LiFe2I6 in C2/c, (22-1) surface | r2SCAN (remark: perhaps lowered by a distortion) | specific surface energy 0.1 J/m^2
Rb2SiS3 in C2/m, monoclinic | r2SCAN+rVV10 | bulk modulus B0 21 GPa
Zn2HfO4 in P4_322, tetragonal | HSE06 | calculated energy band gap 4.6 eV
LiSiBO4 in I-4, tetragonal | r2SCAN0 | calculated energy band gap 9.9 eV
CoZnGa in P4/nmm, tetragonal | r2SCAN | maximum magnetic moment on an individual atom 0.92 μB | saturation magnetization 0.00 T | magnitude of the spin polarization at the Fermi level 0.00 % | magnetic energy difference ΔE = E_other − EFM (lowest-energy other order) -5 meV per magnetic atom
Gd5Y3O12 in I2_12_12_1, orthorhombic | r2SCAN (remark: the magnetic order is undecided) | maximum magnetic moment on an individual atom 6.85 μB | saturation magnetization 0.26 T | magnetic energy difference ΔE = E_other − EFM (lowest-energy other order) -4 meV per magnetic atom
HfFeAl in Cmcm, double counting: fixed, bands: pbesol, kelvin: 600 | PBEsol+DMFT at 600 K with a fixed double counting, paramagnetic | paramagnetic DMFT band gap 0.0 eV | mass enhancement m*/m from DFT+DMFT 1.77 | DMFT Sommerfeld coefficient Cel/T per formula unit 16.9 mJ/(mol K²) | largest long-time local moment (z component, paramagnetic DMFT) 1.00 μB | max. local √⟨m_z²⟩ (DMFT) 2.03 μB
Sr2ZnTeO6 in C2/m, monoclinic | HSE06 | calculated minimum direct band gap 3.46 eV | calculated fundamental gap including spin–orbit effects 3.47 eV; vs experimental value: band gap = 4.14 eV (powder, 298 K, diffuse reflectance)
Zr2Ge in I4/mcm, tetragonal | r2SCAN | total magnetic moment per atom 0.0 Bohr magnetons per atom
K2Mg3SiP4 in C222, orthorhombic | r2SCAN | shear modulus μ 15 GPa | tensile modulus 37 GPa
MnFeP2 in Pmc21 | r2SCAN | negative of the reaction energy (−ΔEr) with solid S 1.54 eV per S atom | relative mass increase Δm/m0 for the first S uptake step 18.6 %
MnCoSi2 in P2_1, monoclinic, (001) facet | r2SCAN | WF 4.7 eV
MnGaF5 in C2/c, monoclinic, (010) facet | r2SCAN+U | specific surface energy 0.6 J/m^2
BiMg2FeO6 in R3, rhombohedral | r2SCAN | crystallographic density Dx 6.07 g/cm³ | formation energy ΔEcp relative to the most competing phases 31 meV per atom | cohesive energy of the solid 4.67 eV atom⁻¹
Mn3N in P6322 | r2SCAN+rVV10 | crystallographic density Dx 6.40 g/cm³ | formation energy ΔEcp relative to the most competing phases 42 meV per atom | cohesive energy of the solid 4.17 eV atom⁻¹ | D(EF) 0.46 per eV per atom
hexagonal cesium magnesium trichloride | an optimally tuned hybrid with spin-orbit coupling | calculated energy band gap 8.9 eV; vs experimental value: band gap = 8.5 eV
Ta4N5 in I4/m, tetragonal | r2SCAN | volume 11 Å³/atom
ScTaN2 in P6_3/mmc, hexagonal, (0001) facet | r2SCAN | WF 3.5 eV
ε-zinc(II) hydroxide, (101) facet | r2SCAN+rVV10 | specific surface energy 0.7 J/m^2
ZnGa2GeN4 in I-42m, tetragonal | r2SCAN+rVV10 | bulk modulus B0 196 GPa
Fe2CoAl4 in I4/mmm, tetragonal | r2SCAN | shear modulus μ 122 GPa | tensile modulus 279 GPa
fluorite-type PtGa2 in Fm-3m | r2SCAN | crystallographic density Dx 10.63 g/cm³ | formation energy ΔEcp relative to the most competing phases -44 meV per atom | cohesive energy of the solid 4.42 eV atom⁻¹ | D(EF) 0.36 per eV per atom
Co2ZnSi in P4/mmm, tetragonal | r2SCAN | maximum magnetic moment on an individual atom 0.62 μB | saturation magnetization 0.00 T | magnitude of the spin polarization at the Fermi level 0.00 % | magnetic energy difference ΔE = E_other − EFM (lowest-energy other order) -13 meV per magnetic atom
zinc-blende aluminium phosphide | HSE06 | calculated minimum direct band gap 4.16 eV; vs experimental value: smallest direct gap = 3.6 eV (298 K)
rock-salt yttrium monophosphide in Fm-3m, cubic | r2SCAN | crystallographic density Dx 4.34 g/cm³ | cohesive energy of the solid 5.64 eV atom⁻¹ | D(EF) 0.072 per eV per atom; vs experimental value: density = 4.32 g/cm³ (X-ray), cohesive energy = 1051 kJ/mol (heats of formation)
Sc5AlSe4 in I4/m, tetragonal | r2SCAN | bulk modulus B0 79 GPa
ScIr2O6 in P-31m, trigonal | r2SCAN | calculated energy band gap 0.0 eV
ordered Ba0.75Sr0.25O in Amm2, orthorhombic | r2SCAN | formation energy from the elements -2.8 eV atom⁻¹
La5AgS8 in I-4, tetragonal | r2SCAN | shear modulus μ 29 GPa | tensile modulus 75.4 GPa
MgTa2N3 in P6_3/mcm, hexagonal, (11-22) facet | r2SCAN | WF 3.9 eV
CaPbTi2O6 in R3, rhombohedral | r2SCAN | total magnetic moment per atom 0.0 Bohr magnetons per atom
LiSm2Ir2 in Immm, orthorhombic | r2SCAN | volume 21 Å³/atom